When Al1 Mn1 Os1 (P4/nmm) (-1% strain applied along the [100] axis) is calculated with DFT-HSE06 (remark: without LO-TO splitting), the ω_max(Γ) is 402 cm^-1. When NiRhF6 (R-3) is calculated with DFT-r2SCAN (remark: without LO-TO splitting), the ω_max(Γ) is 567 cm^-1. We ran DFT-PBEsol on Ba2 Hf1 Se4 (I4/mmm) (remark: without LO-TO splitting) and found that its ω_max(Γ) is 243 cm^-1. In the lab, unstrained HfO2 (monoclinic, P21/c) shows a highest zone-centre phonon of 774 cm⁻¹ (highest Raman-active mode, Raman spectroscopy). We ran DFT-PBEsol on monoclinic hafnium(IV) oxide (P21/c) (-1.2% strain applied along the [100] axis) (remark: without LO-TO splitting) and found that its ω_max(Γ) is 772 cm^-1. When unstrained BN (hexagonal, AA' stacking, P63/mmc) is measured, the highest zone-centre phonon is 1367 cm⁻¹ (infrared spectroscopy). When boron nitride (Fmm2) (applied [100]–[010] shear of +1.5%) is calculated with rVV10 (remark: without LO-TO splitting), the ω_max(Γ) is 1323 cm^-1. When LiTiRhPb (F-43m) is calculated with PET-OMAD-S+D3(BJ) (machine-learned potential) (remark: without LO-TO splitting), the ω_max(Γ) is 400 cm^-1. We ran DFT-PBEsol on zinc blende manganese mononitride (F-43m) (remark: without LO-TO splitting) and found that its ω_max(Γ) is 515 cm^-1. We ran DFT-r2SCAN on Fe7 Ni1 (R-3m) (remark: without LO-TO splitting) and found that its ω_max(Γ) is 308 cm^-1. We ran DFT-HSE06 on C3 Ge2 Si5 (I-4m2) (remark: without LO-TO splitting) and found that its ω_max(Γ) is 748 cm^-1. When Ge3 Rh1 Sr1 (I4mm) (under 5 GPa) is calculated with HSE12 (remark: without LO-TO splitting), the ω_max(Γ) is 267 cm^-1. When Mg3 O5 Zn2 (Immm) (under 2 GPa) is calculated with DFT-PBEsol (remark: without LO-TO splitting), the ω_max(Γ) is 589 cm^-1. We ran DFT-HSE06 on Mo2 P3 (P-6m2) ((0001) in-plane biaxial strain of +1.5%) (remark: without LO-TO splitting) and found that its ω_max(Γ) is 585 cm^-1. When Ge1 Mg2 O6 Si1 (C2/m) is calculated with DFT-PBEsol (remark: without LO-TO splitting), the ω_max(Γ) is 766 cm^-1. We ran rVV10 on Ga2 Se2 Te1 (R-3m) (biaxially strained by +1% in the (0001) plane, cell otherwise fixed) (remark: without LO-TO splitting) and found that its ω_max(Γ) is 209 cm^-1. As measured, Bi2Te3 (tetradymite, R-3m) has a highest zone-centre phonon of 134 cm⁻¹ (Raman spectroscopy). When Bi2Te3 (R-3c) is calculated with r2SCAN+D4 (remark: without LO-TO splitting), the ω_max(Γ) is 128 cm^-1. We ran DFT-r2SCAN on Ba2 Br1 N1 (R-3m) (remark: without LO-TO splitting) and found that its ω_max(Γ) is 351 cm^-1. We ran PET-MAD-S 1.6 (machine-learned potential) on Hg4 S2 Te3 Zn1 (R3m) (remark: without LO-TO splitting) and found that its ω_max(Γ) is 266 cm^-1. When Al1 As3 Ga3 P1 (Pmm2) (biaxially strained by +1.5% in the (001) plane, cell otherwise fixed) is calculated with DFT-PBEsol (remark: without LO-TO splitting), the ω_max(Γ) is 396 cm^-1. When scandium sesquiselenide (Pnma) ((001) in-plane biaxial strain of +1.5%) is calculated with DFT-HSE06 (remark: without LO-TO splitting), the ω_max(Γ) is 281 cm^-1. We ran MACE-MPA-0 (machine-learned potential) on Ba4 Ca1 Te5 (R-3m) (remark: without LO-TO splitting) and found that its ω_max(Γ) is 171 cm^-1. Experiment gives ZnGeN2 (Pna21) a highest zone-centre phonon of 785.9 cm⁻¹ (single crystal, polarized micro-Raman). We ran DFT-PBEsol on ZnGeN2 (P63/mmc) (remark: without LO-TO splitting) and found that its ω_max(Γ) is 907 cm^-1. We ran DFT-r2SCAN on Cu1 Na5 Sb2 (R-3m) (remark: without LO-TO splitting) and found that its ω_max(Γ) is 258 cm^-1. When Cu2 W1 (I4/mmm) (in the unit cell of TaCu2) is calculated with DFT-PBEsol (remark: without LO-TO splitting), the ω_max(Γ) is 219 cm^-1. When NaRhS2 (P-3m1) (+2% uniaxial strain along [11-20], other dimensions held) is calculated with DFT-PBEsol (remark: without LO-TO splitting), the ω_max(Γ) is 322 cm^-1.